Sn2(BF4)F3 (space group P31m)
functional: rev-vdW-DF2
volume per atom: 15.6 Å^3/atom
experiment: Sn2(BF4)F3 (P21/c): volume 16.80 Å³/atom (diffraction)

sodium lutetium molybdenum oxide Na<sub>5</sub>LuMo<sub>4</sub>O<sub>16</sub> (space group I4<sub>1</sub>/a, No. 88)
functional: DFT (r2SCAN)
enthalpy of formation: -2.41 eV per atom